First-principles data

B1 CeN by vdW-DF2 -> formation energy from the elements -1.62 eV/atom [experimental value: formation enthalpy = -326 kJ/mol (rock salt)]
A15 Cr₃Ir by rev-vdW-DF2 -> formation energy from the elements -0.07 eV/atom
BaIn2O4 (P21/c) by HSE06+D3 -> formation energy from the elements -2.05 eV/atom
Rb3Nb2AsSe11 (Cc) by vdW-DF2 -> formation energy from the elements -0.78 eV/atom
CaZn₂P₂ (P3̄m1) by BLYP -> formation energy from the elements -0.75 eV/atom
La3Te4 (I-43d) by r2SCAN+rVV10 -> formation energy from the elements -1.87 eV/atom
BiSbTeSe2 (R3m) by r2SCANh -> formation energy from the elements -0.30 eV/atom
B1 ScN by PET-OMat (a learned potential that was trained on PBE), at its own relaxed structure and not DFT's -> formation energy from the elements -1.91 eV/atom [experimental value: formation enthalpy = -284.5 kJ/mol (single crystal, 298 K)]
PbCu₂O₂ (C2/c) by r2SCAN+D4 -> formation energy from the elements -0.80 eV/atom
SrBi2O6 (P-31m) by r2SCANh -> formation energy from the elements -1.45 eV/atom
RhSi (P2₁/c) by r2SCAN+D4 -> formation energy from the elements -0.85 eV/atom [experimental value: RhSi (P213): formation enthalpy = -0.63312 eV/atom]
beta-MgMoO₄ by MS2 -> formation energy from the elements -2.33 eV/atom [experimental value: formation enthalpy = -1400.4 kJ/mol (monoclinic, 298 K)]
orthorhombic PtSi (Pnma) by HSE06, corrected for spin-orbit coupling -> formation energy from the elements -0.76 eV/atom [experimental value: formation enthalpy = -120 kJ/mol (298.15 K)]
rhombohedral LaAlO3 (R-3c) by optB88-vdW -> formation energy from the elements -3.64 eV/atom [experimental value: formation enthalpy = -1801.6 kJ/mol (perovskite, 298 K)]
KV2O4(IO3)3 (Ima2) by HSE06 hybrid DFT -> formation energy from the elements -1.12 eV/atom
half-Heusler ZrNiSn (F-43m) by optB86b-vdW -> formation energy from the elements -0.72 eV/atom
SrCu₂O₂ (I4₁/amd) by RPBE -> formation energy from the elements -1.27 eV/atom
KYbW₂O₈ (C2/c) by DFT (PBE) -> formation energy from the elements -2.41 eV/atom
ferruccite (NaBF₄) (Cmcm) by r2SCAN0 -> formation energy from the elements -3.27 eV/atom [experimental value: formation enthalpy = -1844.7 kJ/mol, or -3.1865 eV/atom (298 K)]
Co4Nb2O9 (P-3c1) by revPBE -> formation energy from the elements -1.44 eV/atom
γ-tungsten oxide (W₁₈O₄₉) by r2SCAN meta-GGA -> formation energy from the elements -2.30 eV/atom [experimental value: formation enthalpy = -13800 kJ/mol, or -2.13 eV/atom (monoclinic)]
cubic SiP₂ by r2SCAN0 -> formation energy from the elements -0.14 eV/atom
demicheleite-(I) (BiSI) (Pnma) by revTPSS -> formation energy from the elements -0.46 eV/atom [experimental value: formation enthalpy = -121.7 kJ/mol (powder, 298 K, EMF of concentration cells)]
MgCr2O4 (Fd-3m) by r2SCAN meta-GGA -> formation energy from the elements -2.66 eV/atom [experimental value: formation enthalpy = -1778 kJ/mol (298 K, Kubaschewski's thermochemical tables)]
AlBr₃ (P2₁/c) by revTPSS (remark: it relaxed far from the starting structure) -> formation energy from the elements -1.15 eV/atom [experimental value: formation enthalpy = -125.8 kcal/mol (298 K)]
ScOs₂ (P6₃/mmc) by MS2 -> formation energy from the elements -0.34 eV/atom
alpha-BiB₃O₆ by DFT (PBEsol) -> formation energy from the elements -2.20 eV/atom
TiBr₂ (P3̄m1) by BEEF-vdW -> formation energy from the elements -1.10 eV/atom [experimental value: formation enthalpy = -407 kJ/mol (298 K)]
La4FeSb2Se10 (Pbcm) by revPBE+D3 (remark: D3 may have made this false) -> formation energy from the elements -1.36 eV/atom
tetragonal U₃Si by rVV10 -> formation energy from the elements -0.27 eV/atom [experimental value: formation enthalpy = -22 kcal/mol (298 K)]
dimorphite (As₄S₃) by optB86b-vdW -> formation energy from the elements -0.10 eV/atom
ZrCl3 (P63/mcm) by B3LYP (remark: it relaxed far from the starting structure) -> formation energy from the elements -2.01 eV/atom [experimental value: ZrCl3 (phase not stated): formation enthalpy = -171 kcal/mol (298 K)]